HISS+SOC gives CsMgAgS₂ (space group Cmme) (+1.5% (010) biaxial strain) an average volume per atom of 28.5 A^3/atom.
GGA-PBEsol predicts that TaNb₂Au₃ (space group P4/mmm) has an average volume per atom of 17.0 A^3/atom.
r²SCAN gives FeAsTe (space group P2₁/c) (-1% strain applied along the [010] axis) an average volume per atom of 17.8 A^3/atom.
optB88-vdW gives NbV₂ (space group Fd3̄m) an average volume per atom of 15.3 A^3/atom.
r²SCAN gives W₄GaGeC₂ (space group P6̄m2) an average volume per atom of 13.3 A^3/atom.
HSE predicts that NaCaScF6 (space group P3) has an average volume per atom of 11.3 A^3/atom.
GGA-PBEsol predicts that Hf2Pt2ZnHg (space group C2/m) has an average volume per atom of 17.6 A^3/atom.
PBEsol+D3(BJ) predicts that K₂MgCdAs₂ (space group P4̄m2) has an average volume per atom of 25.0 A^3/atom.
Experimentally, CaF2 (Fm-3m) has a volume of 13.58 Å³/atom (diffraction). GGA-PBEsol gives CaF₂ (space group Fm3̄m) an average volume per atom of 13.3 A^3/atom.
r²SCAN gives Ca₃MgPAsI₂ (space group Pm) an average volume per atom of 29.5 A^3/atom.
GGA-PBEsol gives LiIrTe₂ (space group P6₃/mmc) an average volume per atom of 23.8 A^3/atom.
r2SCAN+rVV10+SOC predicts that LaRu₂Si₂N (space group I4/mmm) has an average volume per atom of 15.9 A^3/atom.
LDA gives LaYO3 (space group P3m1) (1 + 1 superlattice) an average volume per atom of 14.3 A^3/atom.
LAK gives Ni₂PdSn (space group P6₃/mmc) an average volume per atom of 15.3 A^3/atom.
r²SCAN gives VTaGe₄ (space group C2/m) an average volume per atom of 15.3 A^3/atom.
HSE gives LaCoAl₅ (space group P4/mmm) (at 3 gigapascals) an average volume per atom of 17.8 A^3/atom.
r²SCAN gives Cd₅HgS₂Te₄ (space group P3m1) an average volume per atom of 31.8 A^3/atom.
HSE predicts that La₂Rh₆BC (space group Fm3̄m) has an average volume per atom of 15.1 A^3/atom.
PET-OMAD-S (machine-learned potential) gives CsH₂N (space group P1) an average volume per atom of 19.2 A^3/atom.
r²SCAN predicts that BaCaAuAg (space group F4̄3m) has an average volume per atom of 28.7 A^3/atom.
GGA-PBEsol predicts that HfCo₂Ag (space group P4/mmm) has an average volume per atom of 13.8 A^3/atom.
GGA-PBEsol gives MgIn₂GeN₄ (space group I4̄2m) (-0.5% (100) biaxial strain) an average volume per atom of 13.5 A^3/atom.
HSE06+D3(BJ) predicts that Na₂PtI₂Br₄ (space group P1̄) has an average volume per atom of 28.8 A^3/atom.
PET-MAD-S 1.6 (machine-learned potential) predicts that PbZn₄S₄Te (space group R3m) has an average volume per atom of 23.7 A^3/atom.
When Ba3Mn2O8 (R-3m) is measured, the volume is 15.53 Å³/atom (295 K, diffraction). MS0 gives Ba₃Mn₂O₈ (space group R3̄m) an average volume per atom of 15.8 A^3/atom.
PET-OMat-S (machine-learned potential) gives TaFeRu₂ (space group P4/mmm) an average volume per atom of 14.2 A^3/atom.
r²SCAN predicts that Nb₂Mo₂VCr₃C₄ (space group I4mm) has an average volume per atom of 11.4 A^3/atom.
LDA predicts that SrAuGa₂Sn (space group Imm2) has an average volume per atom of 22.0 A^3/atom.
HSE12s+SOC predicts that In4BAs2PSb2 (space group Cm) (-0.8% biaxial strain in the (001) plane) has an average volume per atom of 26.3 A^3/atom.
GGA-PBEsol gives ZnY₂ScN (space group P4/mmm) an average volume per atom of 19.5 A^3/atom.
GGA-PBEsol predicts that AcKSe2 (space group R-3m) has an average volume per atom of 33.5 A^3/atom.
In the lab, SiC (8-layer polytype, P63mc) at ambient pressure shows a volume of 10.34 Å³/atom (diffraction). Tersoff (force field) gives 8H-SiC (space group P6₃mc) (at 5 gigapascals) an average volume per atom of 9.6 A^3/atom.